First-principles data

## rhombohedral CaC6
r2SCAN meta-GGA results
remark: metallic, and in good metals electrons carry most of the heat
κel at 300 K from the Wiedemann–Franz relation: 41 W m⁻¹ K⁻¹
K/G: 1.51
speed of sound (longitudinal): 11.1 km s⁻¹
transverse elastic wave velocity vt: 6.60 km s⁻¹
mean sound speed: 7.31 km s⁻¹
θD: 1000 K
κL,min: 2.9 W m⁻¹ K⁻¹
lab value: Debye temperature 598 K (calorimetric, relaxation calorimetry)

## Ta3Si2 (P4/mbm)
r2SCAN meta-GGA results
average partial charge on tantalum by Bader partitioning: 0.81 e
average partial charge on silicon by Bader partitioning: -1.21 e

## Rb2K3OsO6 (C2/m)
r2SCAN meta-GGA results
net magnetic moment μ: 0.00 Bohr magnetons per atom

## MnZrF6·5H2O (C2)
r2SCAN+U+rVV10 shifted to the HSE06 gap results
static refractive index n(0): 1.50
electronic contribution to the dielectric constant: 2.24
real part of the complex refractive index at 589 nm: 1.50
zero-frequency electronic birefringence Δn(0): 0.025
birefringence at 589 nm: 0.026
constringence: 77